{"compound": "hexagonal Ta2Al3C4", "space_group": "No. 194", "method": "GGA-PBE", "ρ [g cm⁻³]": 8.018, "mean nearest-neighbour distance [Å]": 2.060, "length of lattice vector a [Å]": 3.294, "c-axis length [Å]": 21.63, "mean bond length between the Ta site and its 6 nearest neighbours [Å]": 2.332}
{"compound": "tetragonal LiFeAs", "space_group": "No. 129", "method": "GGA-PBE", "ρ [g cm⁻³]": 5.230, "mean nearest-neighbour distance [Å]": 2.498, "length of lattice vector a [Å]": 3.699, "c-axis length [Å]": 6.391, "mean bond length between the Fe site and its 12 nearest neighbours [Å]": 2.621, "experiment": "a = 3.777, c = 6.355 Å (tetragonal 111-type, synchrotron x-ray powder diffraction)"}
{"compound": "orthorhombic In2GaN3", "space_group": "No. 44", "method": "GGA-PBEsol", "ρ [g cm⁻³]": 6.747, "mean nearest-neighbour distance [Å]": 2.019, "length of lattice vector a [Å]": 3.394, "unit-cell parameter b [Å]": 10.23, "c-axis length [Å]": 4.837, "mean bond length between the N site and its 4 nearest neighbours [Å]": 2.091}
{"compound": "tetragonal HfSnO4", "space_group": "No. 88", "method": "GGA-PBE", "ρ [g cm⁻³]": 8.598, "mean nearest-neighbour distance [Å]": 2.028, "length of lattice vector a [Å]": 5.113, "c-axis length [Å]": 10.67, "d_min(Sn–any atom) [Å]": 2.008}
{"compound": "CsCl-type TlI", "method": "r2SCAN+rVV10", "ρ [g cm⁻³]": 7.448, "mean nearest-neighbour distance [Å]": 3.634, "length of lattice vector a [Å]": 4.196, "d_min(Tl–any atom) [Å]": 3.634, "experiment": "density = 7.45 g/cm³ (red cubic), a = 4.2 Å (CsCl type, 298 K)"}
{"compound": "rhombohedral CdAuAlSe4", "space_group": "No. 160", "method": "GGA-PBEsol", "ρ [g cm⁻³]": 6.310, "mean nearest-neighbour distance [Å]": 2.517, "length of lattice vector a [Å]": 3.962, "c-axis length [Å]": 37.88, "average distance from the Se site to its first coordination shell [Å]": 2.638}
{"compound": "WMoS6", "space_group": "P4/mmm", "method": "GGA-PBE", "ρ [g cm⁻³]": 3.819, "mean nearest-neighbour distance [Å]": 2.337, "length of lattice vector a [Å]": 6.623, "c-axis length [Å]": 4.680, "mean bond length between the S site and its 2 nearest neighbours [Å]": 2.341}
{"compound": "MoNbN2", "space_group": "I41/amd", "method": "GGA-PBEsol", "ρ [g cm⁻³]": 8.834, "mean nearest-neighbour distance [Å]": 2.154, "length of lattice vector a [Å]": 4.341, "c-axis length [Å]": 8.651, "mean bond length between the Mo site and its 6 nearest neighbours [Å]": 2.163}
{"compound": "Mg2SiO4", "space_group": "Fd-3m", "system": "-2.4% uniaxial strain along [110]", "method": "GGA-PBEsol", "ρ [g cm⁻³]": 3.594, "mean nearest-neighbour distance [Å]": 1.776, "minimum first-shell coordination distance d_min of Mg [Å]": 2.037, "longest Mg–neighbour distance in the first coordination sphere [Å]": 2.080, "mean lateral strain ε_lat [%]": 0.560, "experiment": "unstrained Mg2SiO4 (γ, ringwoodite, spinel, Fd-3m): density = 3.559 g/cm³ (298 K)"}
{"compound": "trigonal InGa2YN4", "space_group": "No. 156", "method": "GGA-PBEsol", "ρ [g cm⁻³]": 5.936, "mean nearest-neighbour distance [Å]": 2.031, "length of lattice vector a [Å]": 3.410, "c-axis length [Å]": 11.09, "mean bond length between the Y site and its 4 nearest neighbours [Å]": 2.191}
{"compound": "rhombohedral Na2TaNbO6", "space_group": "No. 148", "method": "GGA-PBEsol", "ρ [g cm⁻³]": 5.823, "mean nearest-neighbour distance [Å]": 2.064, "length of lattice vector a [Å]": 5.498, "c-axis length [Å]": 13.59, "mean bond length between the Na site and its 3 nearest neighbours [Å]": 2.406}
{"compound": "trigonal NbPt2SeTe5", "space_group": "No. 156", "method": "PBE+D3(BJ)", "ρ [g cm⁻³]": 9.121, "mean nearest-neighbour distance [Å]": 2.691, "length of lattice vector a [Å]": 3.916, "c-axis length [Å]": 16.45, "mean bond length between the Nb site and its 6 nearest neighbours [Å]": 2.763}
{"compound": "orthorhombic BaSrTi2O6", "space_group": "No. 38", "method": "GGA-PBEsol", "ρ [g cm⁻³]": 5.651, "mean nearest-neighbour distance [Å]": 2.068, "length of lattice vector a [Å]": 7.848, "unit-cell parameter b [Å]": 5.581, "c-axis length [Å]": 5.591, "mean bond length between the Ti site and its 6 nearest neighbours [Å]": 1.973}
{"compound": "tetragonal V2Se8I", "space_group": "No. 97", "method": "GGA-PBE", "ρ [g cm⁻³]": 4.776, "mean nearest-neighbour distance [Å]": 2.485, "length of lattice vector a [Å]": 9.763, "c-axis length [Å]": 12.55, "mean bond length between the V site and its 8 nearest neighbours [Å]": 2.573}
{"compound": "Pb2BiTaO6", "space_group": "Amm2", "method": "GGA-PBEsol", "ρ [g cm⁻³]": 9.012, "mean nearest-neighbour distance [Å]": 2.066, "length of lattice vector a [Å]": 8.059, "unit-cell parameter b [Å]": 6.339, "c-axis length [Å]": 6.495, "mean bond length between the Bi site and its 6 nearest neighbours [Å]": 2.317}
{"compound": "monoclinic TiWO5", "space_group": "No. 6", "method": "GGA-PBE", "ρ [g cm⁻³]": 5.580, "mean nearest-neighbour distance [Å]": 1.886, "length of lattice vector a [Å]": 3.816, "unit-cell parameter b [Å]": 3.783, "c-axis length [Å]": 6.697, "angle between the a and c axes of the conventional cell [deg]": 106.4}
{"compound": "SnGeSe2", "space_group": "Pmn21", "method": "rVV10", "ρ [g cm⁻³]": 5.384, "mean nearest-neighbour distance [Å]": 2.716, "length of lattice vector a [Å]": 4.090, "unit-cell parameter b [Å]": 11.54, "c-axis length [Å]": 4.565, "mean bond length between the Se site and its 3 nearest neighbours [Å]": 2.735}
{"compound": "inverse Heusler Mn2CoAl", "system": "+2.4% isotropic strain within the (001) plane", "method": "GGA-PBEsol", "remark": "doubtful", "ρ [g cm⁻³]": 7.035, "mean nearest-neighbour distance [Å]": 2.468, "minimum first-shell coordination distance d_min of Mn [Å]": 2.468, "longest Mn–neighbour distance in the first coordination sphere [Å]": 2.468, "lattice strain Δd/d0 of the (001) planes [%]": -2.026}
{"compound": "oldhamite (CaS)", "system": "under uniaxial strain of +2% in the [001] direction", "method": "GGA-PBE", "ρ [g cm⁻³]": 2.530, "mean nearest-neighbour distance [Å]": 2.849, "minimum first-shell coordination distance d_min of S [Å]": 2.849, "longest S–neighbour distance in the first coordination sphere [Å]": 2.915, "mean lateral strain ε_lat [%]": -0.313, "experiment": "unstrained CaS (oldhamite, Fm-3m): density = 2.602 g/cm³ (at STP)"}
{"compound": "LiNbO3-type ZnSnO3", "space_group": "R3c", "method": "GGA-PBEsol", "ρ [g cm⁻³]": 6.861, "mean nearest-neighbour distance [Å]": 2.008, "length of lattice vector a [Å]": 5.273, "c-axis length [Å]": 13.99, "experiment": "a = 5.262, c = 14.003 Å (powder)"}
{"compound": "BaB2ZrO6", "space_group": "R-3", "method": "GGA-PBEsol", "ρ [g cm⁻³]": 4.428, "mean nearest-neighbour distance [Å]": 1.587, "length of lattice vector a [Å]": 5.170, "c-axis length [Å]": 16.82, "mean bond length between the Zr site and its 6 nearest neighbours [Å]": 2.074}
{"compound": "trigonal Ca2AsF", "space_group": "No. 164", "method": "r²SCAN", "ρ [g cm⁻³]": 3.031, "mean nearest-neighbour distance [Å]": 2.856, "length of lattice vector a [Å]": 4.043, "c-axis length [Å]": 6.736, "mean bond length between the As site and its 6 nearest neighbours [Å]": 2.832}
{"compound": "FeNi4S8", "space_group": "R-3m", "method": "GGA-PBE", "remark": "doubtful", "ρ [g cm⁻³]": 4.132, "mean nearest-neighbour distance [Å]": 2.288, "length of lattice vector a [Å]": 6.768, "c-axis length [Å]": 16.63, "mean bond length between the Fe site and its 6 nearest neighbours [Å]": 2.423}
{"compound": "monoclinic Pb3Zr2SnO9", "space_group": "No. 6", "method": "GGA-PBEsol", "ρ [g cm⁻³]": 8.282, "mean nearest-neighbour distance [Å]": 2.100, "length of lattice vector a [Å]": 4.167, "unit-cell parameter b [Å]": 4.116, "c-axis length [Å]": 12.47, "angle between the a and c axes of the conventional cell [deg]": 91.10}
{"compound": "orthorhombic Sn2BiTaO6", "space_group": "No. 38", "method": "r²SCAN", "ρ [g cm⁻³]": 7.314, "mean nearest-neighbour distance [Å]": 2.032, "length of lattice vector a [Å]": 7.955, "unit-cell parameter b [Å]": 6.585, "c-axis length [Å]": 6.271, "mean bond length between the Sn site and its 3 nearest neighbours [Å]": 2.191}
{"compound": "cubic Mg3CTe", "space_group": "No. 221", "system": "-1.6% isotropic strain within the (001) plane", "method": "GGA-PBEsol", "ρ [g cm⁻³]": 4.065, "mean nearest-neighbour distance [Å]": 2.388, "minimum first-shell coordination distance d_min of Te [Å]": 3.103, "longest Te–neighbour distance in the first coordination sphere [Å]": 3.146, "lattice strain Δd/d0 of the (001) planes [%]": 1.081}
{"compound": "rock salt MgSe", "method": "GGA-PBEsol", "ρ [g cm⁻³]": 4.242, "mean nearest-neighbour distance [Å]": 2.724, "length of lattice vector a [Å]": 5.448, "d_min(Mg–any atom) [Å]": 2.724, "experiment": "density = 4.21 g/cm³ (rock salt), a = 5.46 Å (rock salt, 300 K, X-ray diffraction)"}
{"compound": "SnVS3Se", "space_group": "P3m1", "method": "PBE+D3(BJ)", "ρ [g cm⁻³]": 4.953, "mean nearest-neighbour distance [Å]": 2.509, "length of lattice vector a [Å]": 3.410, "c-axis length [Å]": 11.48, "mean bond length between the Sn site and its 6 nearest neighbours [Å]": 2.636}
{"compound": "cubic La2RuMnO6", "space_group": "No. 225", "method": "DFT-LDA", "ρ [g cm⁻³]": 7.810, "mean nearest-neighbour distance [Å]": 2.043, "length of lattice vector a [Å]": 7.666, "mean bond length between the Ru site and its 6 nearest neighbours [Å]": 1.971}
{"compound": "Ta2PAsS6", "space_group": "Cm", "method": "PBE+D3(BJ)", "ρ [g cm⁻³]": 5.539, "mean nearest-neighbour distance [Å]": 2.243, "length of lattice vector a [Å]": 5.801, "unit-cell parameter b [Å]": 11.21, "c-axis length [Å]": 6.405, "angle between the a and c axes of the conventional cell [deg]": 108.2}
{"compound": "orthorhombic BeCd2HgS4", "space_group": "No. 25", "method": "GGA-PBEsol", "ρ [g cm⁻³]": 5.365, "mean nearest-neighbour distance [Å]": 2.318, "length of lattice vector a [Å]": 3.893, "unit-cell parameter b [Å]": 7.891, "c-axis length [Å]": 5.670, "average distance from the S site to its first coordination shell [Å]": 2.375}
{"compound": "cubic PbTiO3", "space_group": "No. 221", "system": "Pmmm initial structure", "method": "GGA-PBEsol", "ρ [g cm⁻³]": 8.373, "mean nearest-neighbour distance [Å]": 2.121, "length of lattice vector a [Å]": 3.917, "d_min(Pb–any atom) [Å]": 2.770, "experiment": "a = 3.97 Å (cubic); PbTiO3 (P4mm): density = 7.9 g/cm³ (single crystal)"}